Compound & Space group & Case & Method & Remark & Result & measured \\
\hline
CaGe2 & P-3m1 & neutral Ge vacancy (site 3 of 4), 36-atom cell & LDA & - & D(E) averaged from about 0.4 eV below to about 0.4 eV above E$_{F}$ 0.221 states/eV per atom & - \\
Hf3 Ni2 Zn9(001) surface & Immm, #71 & thickness t = 10.9 Å & r2SCAN & - & electron work function 3.72 eV & - \\
C3 Hf4 N1(110) surface & P4/mmm, #123 & thickness t = 9.2 Å & r2SCAN & - & D(E) averaged from about 0.2 eV below to about 0.2 eV above E$_{F}$ 0.159 states/eV per atom & - \\
As1 Nb2 P1 & C2, #5 & molybdenum at the niobium position (site 5 of 5), 1 in every 16 substituted & HSE06 & doubtful & computed E$_{gap}$ (HOMO-LUMO) 0.000 eV & - \\
I1 O2 Pb1 Sb1 & - & (110) slab, ~11 Å thick, indexed on the ordered crystal's axes, outermost I replaced by Cl & HISS & - & computed smallest direct gap 3.720 eV & - \\
dipotassium tetrafluorozincate (K$_{2}$ZnF$_{4}$) & I4/mmm, #139 & chlorine at the fluorine position (6-fold site), 1 in every 20 substituted & optPBE-vdW & doubtful: it includes the strain energy of another functional's geometry & substitution energy E$_{sub}$ 2.54 eV & - \\
Na4MgSi2Se6 & C2 & - & HSE06 & - & mean atomic volume 23.7 Å^3/atom & - \\
cadmium(II) telluride (CdTe) & Pbca, #61 & - & Stillinger-Weber (force field) & - & mean atomic volume 36.9 Å^3/atom & CdTe (F-43m): volume 34.01 Å³/atom (diffraction) \\
Se4 Sn1 Ta2 & Imm2, #44 & - & r2SCAN+SOC & doubtful: it includes the strain energy of another functional's geometry & formation energy -0.75 eV per atom & - \\
C1 Co2 Mg1 Rh1 & Pmmm, #47 & lithium at the magnesium position, 1 in every 6 substituted & HSE06 & doubtful: it includes the strain energy of another functional's geometry & substitution energy E$_{sub}$ 0.73 eV & - \\
Ag3 Ca2 Sc1 & P4/mmm, #123 & neutral calcium vacancy, pure-element reservoirs, 24-atom supercell & PET-OMAD-S (machine-learned potential) & - & defect formation energy 1.83 eV & - \\
Al1 Au2 & - & (110) slab, ~10 Å thick & HSE12s & - & computed energy gap 0.00 eV & - \\